K2O2 [Cmce, orthorhombic] by PBEsol, at 300 K with vibrations -> vibrationally corrected PBEsol equilibrium volume at 300 K 19.08 Å3/atom [measured: volume = 19.10 Å³/atom (diffraction)]
LaZn3 [Cmcm, orthorhombic] by DFT-PBE -> incompressibility 61 GPa
MoTc4N3 [P-6m2, hexagonal] by DFT-PBEsol -> net spin moment 0.00 μ_B/atom
Fe3AlO4(OH)4 [Pm, monoclinic] by r2SCAN+U -> largest site-resolved magnetic moment 3.99 Bohr magnetons, spontaneous magnetization 0.00 T, energy of the lowest non-ferromagnetic order relative to the ferromagnetic state -114 meV per magnetic atom
Rb2BaCl4 [I-42d] by DFT-PBE -> net spin moment 0.00 μ_B/atom
Mg3P2 [Pn-3m, cubic] by r2SCANh -> calculated minimum direct band gap 2.00 eV, D_calc 2.09 g cm⁻³, decomposition energy (negative if stable) 200 meV atom⁻¹ [measured: Mg3P2 (Ia-3): band gap = 1.6 eV (approximate value), density = 2.055 g/cm³]
LiBeF3 [C2, monoclinic] by DFT-r2SCAN -> calculated minimum direct band gap 8.46 eV
Mn3FeGaS6 [P6_3, hexagonal], transition: Néel by r2SCAN linear response -> Weiss constant θ from linear-response J_ij -1059 K